Computed values

Formula; Symmetry; Case; Method; Result; lab value
Ag15InAl16Se24S8; P1, No. 1; temperature: 300, carriers: electrons, doping: 19; r2SCAN meta-GGA; "mobility of electrons at 300 K by AMSET along the second-best axis 144 cm²/(V s); share of polar phonons in the pure crystal's scattering of electrons at 300 K 95 %; rate at which polar phonons scatter electrons in the pure crystal at 300 K 47.7 per ps; mobility with 10¹⁹ electrons per cm³ at 300 K by AMSET 175 cm²/(V s); conductivity with 10¹⁹ electrons per cm³ at 300 K by AMSET 280 S/cm; peak power factor with electrons at 300 K by AMSET along the best axis 6.2 μW/(cm K²)"; -
TiGe2O6; C2, No. 5; -; r2SCAN meta-GGA; bulk modulus 24 GPa; -
ThTe2 (thorium ditelluride); P-3m1, No. 164; -; r2SCAN+D4; bulk modulus 19 GPa; -
Mg2Nb5Ir5Zn3Sb2(010) surface; Imm2, No. 44; -; r2SCAN meta-GGA; work function 4.21 eV; -
Bi2O3 (bismuth(III) oxide); Pccn, No. 56; -; HSE06 hybrid DFT; calculated band gap 3.19 eV; Bi2O3 (phase not stated): band gap = 2.8 eV (n-type electrode)
actinium vanadium oxide AcVO4; Pnma, No. 62; spin polarization neglected; r2SCAN meta-GGA; formation energy -3.28 eV per atom; -
strontium lanthanum nickel oxide SrLa15Ni8O32; Cm, No. 8; -; r2SCAN+U; volume 13.6 Å³ per atom; -
AgCd2GaSe2S2; Cm, No. 8; -; r2SCAN+rVV10; magnetic moment 0.00 μB per atom; -
TaWCN; Pmm2, No. 25; -; DFT (PBEsol); formation energy -0.75 eV per atom; -
scandium aluminum oxide ScAl3O6; R3, No. 146; -; r2SCAN meta-GGA; "shear modulus 127 GPa; Young's modulus 322 GPa"; -
copper gallium aluminum sulfide CuGaAl2S5; C2, No. 5; -; r2SCAN meta-GGA; formation energy -1.00 eV per atom; -
La4Ni3Au intermetallic; Pmm2, No. 25; -; r2SCAN meta-GGA; magnetic moment 0.00 μB per atom; -
Cs12LiAg5BiTa5Te24; F222; neutral Ag vacancy, Ag-rich; r2SCAN meta-GGA; formation energy 1.35 eV; -
GeS2; Ibam; -; r2SCAN+rVV10; volume 25.7 Å³ per atom; GeS2 (I-42d): volume = 22.88 Å³/atom (diffraction)
RbHfAsSe; P21/m, No. 11; -; r2SCAN meta-GGA; bulk modulus 48 GPa; -
Mg20Sb13; P-1; -; a learned potential, on slabs that it relaxed and DFT didn't; "mean surface energy of the equilibrium shape, from slabs that a learned potential relaxed and DFT didn't 0.41 J/m²; share of the equilibrium shape on its main form of face, from slabs that a learned potential relaxed and DFT didn't 35 %; flatness of the equilibrium shape, from slabs that a learned potential relaxed and DFT didn't 1.45; elongation of the equilibrium shape, from slabs that a learned potential relaxed and DFT didn't 1.07; sphericity of the equilibrium shape, from slabs that a learned potential relaxed and DFT didn't 0.87"; -
cobalt palladium boride Co5Pd10B; I4, No. 79; -; r2SCAN meta-GGA; magnetic moment 0.79 μB per atom; -
yttrium germanide Y3Ge7; Cmmm, No. 65; -; r2SCAN meta-GGA; "density 6.22 g/cm³; cohesive energy 4.48 eV/atom; states at Fermi level 0.289 per eV per atom"; -
scandium hafnium sulfide ScHf5S8; Cm, No. 8; -; r2SCAN meta-GGA; "density 7.33 g/cm³; energy above competing phases 60 meV/atom; cohesive energy 6.02 eV/atom; states at Fermi level 0.37 per eV per atom"; -
calcium thorium oxide Ca2ThO3; P63/mmc, No. 194; -; r2SCAN meta-GGA; bulk modulus 124 GPa; -
aluminum tantalum oxide AlTa2O6; P42/mnm, No. 136; (110) face; r2SCAN meta-GGA; ionization energy 4.56 eV; -
ScPt5Ge; P4/mmm; -; DFT-LDA; calculated band gap 0.00 eV; -
rubidium actinium gold sulfide Rb3Ac2AuS4; P21/m, No. 11; -; r2SCAN meta-GGA; "density 4.96 g/cm³; energy above competing phases 20 meV/atom; cohesive energy 4.23 eV/atom"; -
HgZn8(OH)Se8Cl; P21/m, No. 11; -; HSE06+D3; formation energy -0.83 eV per atom; -
copper magnesium oxide CuMg4O5; I4/m, No. 87; -; r2SCAN+rVV10; formation energy -2.54 eV per atom; -
Cu2SeS; P3m1; (01-11) surface; r2SCAN meta-GGA; surface energy 0.30 J/m²; -
Mo5SiAs2; I4/mcm, No. 140; -; r2SCAN meta-GGA; volume 14.8 Å³ per atom; -
Ba4W3O12; R-3m; -; r2SCAN meta-GGA; calculated band gap 0.00 eV; -
sodium lithium platinum arsenide Na4Li2PtAs4; P4/mnc, No. 128; -; r2SCAN+rVV10; formation energy -0.48 eV per atom; -
BiAs3O9; Cc, No. 9; -; r2SCAN meta-GGA; volume 16.4 Å³ per atom; -
Ta4SbS; P4mm, No. 99; -; r2SCAN meta-GGA; formation energy -0.42 eV per atom; -
B2TeF6; P3121, No. 152; -; HSE06 hybrid DFT; calculated band gap 2.68 eV; -